[GW (G₀W₀@PBE)] ScF3 (space group Fm-3m): calculated E_g = 6.10 eV
[PBE] MoWSe2Te2 (space group P3m1) (remark: doubtful: it includes the strain energy of another functional's geometry): ΔE_f = -0.31 eV per atom
[rev-vdW-DF2] boron nitride (space group Fmm2), pressurized to 2 GPa (remark: without LO-TO splitting): highest optical phonon frequency at Γ = 1352 cm-1; vs expt.: BN (hexagonal, AA' stacking, P63/mmc) at ambient pressure: highest zone-centre phonon = 1366 cm⁻¹ (Raman spectroscopy)
[HSE06] Mo3InTe3 (space group P6_3/m): calculated E_g = 0.00 eV; vs expt.: band gap = 0 eV (a metal, no gap)